1. ordered Ga0.4Al0.6As0.8Sb0.2 [R3m]: DFT-PBE (remark: without LO-TO splitting) highest Γ-point phonon frequency 358 cm^-1
2. ordered Si0.5Ge0.5 [P-6m2], +2.4% (10-10) biaxial strain, out-of-plane dimension fixed: Tersoff (force field) (remark: without LO-TO splitting) highest Γ-point phonon frequency 481 cm^-1; vs observed: Si0.5Ge0.5 (diamond-type random alloy, Fd-3m): highest zone-centre phonon = 490 cm⁻¹ (film, 300 K, Raman scattering)
3. CuAu-ordered GaAlN2 [P-4m2], -3% uniaxial strain along [001]: revPBE+D3(BJ) (remark: without LO-TO splitting) highest Γ-point phonon frequency 703 cm^-1
4. NaYGe2O6 [P4/mmm]: SevenNet-l3i5 (machine-learned potential) (remark: without LO-TO splitting) highest Γ-point phonon frequency 758 cm^-1
5. LiAgH2 [R-3m]: DFT (LDA) (remark: without LO-TO splitting) highest Γ-point phonon frequency 972 cm^-1
6. ordered In0.25Ga0.5Al0.25Sb [Cm]: SevenNet-0 (machine-learned potential) (remark: without LO-TO splitting) highest Γ-point phonon frequency 285 cm^-1
7. AgAl3 [P4/mmm], on the lattice of CoAl3: MACE-MPA-0 (machine-learned potential) (remark: without LO-TO splitting) highest Γ-point phonon frequency 410 cm^-1
8. LaLuF6 [P2/m]: SevenNet-l3i5 (machine-learned potential) (remark: without LO-TO splitting) highest Γ-point phonon frequency 448 cm^-1